{"compound": "cubic LuLiO2", "space_group": "Fd-3m", "method": "DFT-HSE06", "theoretical smallest valence-to-conduction band separation at the same k-point [eV]": 5.84, "theoretical density [g cm⁻³]": 7.45, "energy above the convex hull of competing phases [meV/atom]": 107}
{"compound": "trigonal Y2AgPSe2", "space_group": "P-3m1", "method": "DFT-HSE06", "theoretical smallest valence-to-conduction band separation at the same k-point [eV]": 2.18}
{"compound": "tetragonal TlRb3F6", "space_group": "I4/mmm", "method": "DFT-HSE06", "theoretical smallest valence-to-conduction band separation at the same k-point [eV]": 5.87}
{"compound": "TiSnSe2S", "space_group": "Pnma", "method": "HSE06+D3", "theoretical smallest valence-to-conduction band separation at the same k-point [eV]": 0.71, "theoretical density [g cm⁻³]": 5.32, "energy above the convex hull of competing phases [meV/atom]": 52}
{"compound": "monoclinic Fe4NaS4", "space_group": "P2/m", "method": "DFT-HSE06", "theoretical smallest valence-to-conduction band separation at the same k-point [eV]": 0.81}
{"compound": "monoclinic TcO4Se", "space_group": "P21/m", "method": "DFT-HSE06", "theoretical smallest valence-to-conduction band separation at the same k-point [eV]": 2.58}
{"compound": "cubic lithium barium fluoride", "space_group": "Pm-3m", "experiment": "optical gap 10.08 eV (single crystal, VUV absorption edge)", "method": "DFT-r2SCAN", "theoretical smallest valence-to-conduction band separation at the same k-point [eV]": 7.40}
{"compound": "CuScP2Se6", "space_group": "P-31c", "method": "DFT-HSE06", "theoretical smallest valence-to-conduction band separation at the same k-point [eV]": 1.87}
{"compound": "monoclinic NbLuBa2O6", "space_group": "C2/m", "method": "DFT-HSE06", "theoretical smallest valence-to-conduction band separation at the same k-point [eV]": 4.54}
{"compound": "double perovskite InCuCs2Br6", "method": "PBE0", "theoretical smallest valence-to-conduction band separation at the same k-point [eV]": 1.40, "theoretical density [g cm⁻³]": 4.78}
{"compound": "triclinic Lu2PbF8", "space_group": "P-1", "method": "DFT-HSE06", "theoretical smallest valence-to-conduction band separation at the same k-point [eV]": 6.75, "bandgap calculated with spin–orbit coupling (SOC) [eV]": 6.23, "theoretical density [g cm⁻³]": 8.06, "energy above the convex hull of competing phases [meV/atom]": 70}
{"compound": "orthorhombic RbXeF5", "space_group": "Cmcm", "method": "DFT-HSE06", "theoretical smallest valence-to-conduction band separation at the same k-point [eV]": 5.46}